PBEsol run on zinc-blende ZnO, (001)-plane biaxial strain: -0.75% (remark: without LO-TO splitting) finished: highest phonon wavenumber at q = 0 (without LO–TO splitting) = 394 1/cm [observed: ZnO (P63mc): highest zone-centre phonon = 552 cm⁻¹ (the silent B1 mode, at 10 K, by inelastic neutron scattering, on a single crystal)]
LDA run on zirconium trialuminide in Pm-3m, with the lattice vectors of ZrIr3 (remark: without LO-TO splitting) finished: highest phonon wavenumber at q = 0 (without LO–TO splitting) = 390 1/cm
PET-OMAD-S (machine-learned potential) run on hcp potassium metal (remark: without LO-TO splitting) finished: highest phonon wavenumber at q = 0 (without LO–TO splitting) = 80 1/cm
PBEsol run on TaWMoC2 in R3m (remark: without LO-TO splitting) finished: highest phonon wavenumber at q = 0 (without LO–TO splitting) = 666 1/cm
PET-OMat-S (machine-learned potential) run on In2AlP2As in I-4m2 (remark: without LO-TO splitting) finished: highest phonon wavenumber at q = 0 (without LO–TO splitting) = 386 1/cm
PBEsol run on YScAl2N4 in P4mm (remark: without LO-TO splitting) finished: highest phonon wavenumber at q = 0 (without LO–TO splitting) = 802 1/cm
PET-OMAD-S (machine-learned potential) run on AgAl in P-3m1 (remark: without LO-TO splitting) finished: highest phonon wavenumber at q = 0 (without LO–TO splitting) = 321 1/cm
PBEsol run on BaIr2P2 in I4/mmm (remark: without LO-TO splitting) finished: highest phonon wavenumber at q = 0 (without LO–TO splitting) = 429 1/cm
GFN1-xTB (tight binding) run on white tin (tin), at 1.5 GPa (remark: without LO-TO splitting) finished: highest phonon wavenumber at q = 0 (without LO–TO splitting) = 213 1/cm [observed: Sn (beta-Sn, body-centred tetragonal, I41/amd) at ambient pressure: highest zone-centre phonon = 125.1 cm⁻¹ (300 K, Raman scattering)]
PET-MAD-S 1.6 (machine-learned potential) run on AlB2-type NbB2 in P6/mmm (remark: without LO-TO splitting) finished: highest phonon wavenumber at q = 0 (without LO–TO splitting) = 759 1/cm
PW91 run on wurtzite ZnS in P63mc (remark: without LO-TO splitting) finished: highest phonon wavenumber at q = 0 (without LO–TO splitting) = 327 1/cm [observed: ZnS (F-43m): highest zone-centre phonon = 277 cm⁻¹ (Raman scattering at room temperature)]
r2SCAN run on RuAu in P-6m2 (remark: without LO-TO splitting) finished: highest phonon wavenumber at q = 0 (without LO–TO splitting) = 201 1/cm